First-principles data

| crystal | space group | system | functional | remark | result | expt. |
|---|---|---|---|---|---|---|
| orthorhombic La2CoO4 | Cmce | - | r²SCAN | - | unit-cell parameter a 5.395 angstrom; lattice parameter b 12.76 angstrom; c-axis lattice parameter 5.540 angstrom | a = 3.896, c = 12.66 Å (distorted K2NiF4 type, pseudo-tetragonal cell, on the paper's own axes) |
| GaAl3P2As2 | R3m | neutral copper interstitial (Cu_i), 32-atom supercell, referenced to the pure elements | PET-MAD-S 1.6 (machine-learned potential) | - | formation energy 1.23 eV | - |
| SrCa7N4H4 | R3m | - | HSE | - | E_form -0.78 eV/atom | - |
| BaMg6Al2 | P4/mmm | cadmium-for-magnesium substitution (CdMg) (12-fold site), 1 out of 48 | r²SCAN | - | DOS near EF (about ±0.4 eV) 0.402 states/eV per atom | - |
| Rb2FeSe2O6 | R-3m | neutral Fe-on-Se antisite, 44-atom cell | r²SCAN | - | net spin magnetization integrated over the cell 22 μB; max. atomic spin moment ms 3.748 μB | - |
| La2SbO2 | I4/mmm | (100) surface, 8.0 Å film | GGA-PBEsol | - | calculated energy gap 0.00 eV | La2SbO2 (anti-ThCr2Si2 type tetragonal, I4/mmm): band gap = 0.17 eV (film, optical absorption) |
| (110) IrGaGe2 surface | Cmcm | 3.6 Å thick | r²SCAN | doubtful | DOS near EF (about ±0.2 eV) 0.317 states/eV per atom | - |
| (010) Ag2GeTe3 surface | Cmc21 | 3.8 Å thick | PBEsol+D3(BJ) | doubtful: it includes the strain energy of another functional's geometry | specific surface energy 0.49 J m⁻² | - |